Calculated properties

Cu2InAlTe4 in I-4, (100) surface, 12.2 Å film
functional: HISS+SOC
calculated minimum direct band gap: 1.872 eV

SrMgZn2Si2 in P-3m1, (11-20)-oriented surface, t_film = 8.4 Å
functional: HSE06
remark: doubtful
calculated minimum direct band gap: 0.892 eV

BaCaZnBi2 in Cmc2_1, (100)-oriented surface, t_film = 4.8 Å
functional: vdW-DF3-opt1
calculated minimum direct band gap: 0.808 eV

Hf2TiSe4Te2 in C2/m, 2D sheet, 1 ML
functional: HISS
remark: doubtful
calculated minimum direct band gap: 0.335 eV

NaPSe3 in C2/m
functional: HSEsol
calculated minimum direct band gap: 2.377 eV

ordered Ga0.2Al0.8N in I-4
functional: HSE06
calculated minimum direct band gap: 4.974 eV

SrY2F8 in C2, (001)-oriented surface, t_film = 15.4 Å
functional: HSE06
calculated minimum direct band gap: 8.394 eV

KAuCdS2 in P2/c, (010)-oriented surface, t_film = 10.7 Å
functional: HISS
calculated minimum direct band gap: 3.668 eV

TaNO in C2/m, (001)-oriented surface, t_film = 6.4 Å
functional: PBE0@PBE
calculated minimum direct band gap: 4.015 eV
lab value: bulk TaNO (C2/m): smallest direct gap = 2.59 eV (powder, optical)

ZnSnO3 in Pnc2, (010) surface, 3.9 Å film
functional: HSE06
calculated minimum direct band gap: 2.412 eV
lab value: bulk ZnSnO3 (R-3): band gap = 3.7 eV (powder, optical absorption)

zirconium(IV) selenide (ZrSe2) in R-3m, 2D sheet, layer count 4
functional: N12-SX
calculated minimum direct band gap: 1.965 eV
lab value: bulk ZrSe2 (P-3m1): smallest direct gap = 1.61 eV

MgCd2Se3 in P-3m1, (10-10) surface, 10.3 Å film
functional: HSEsol
calculated minimum direct band gap: 1.175 eV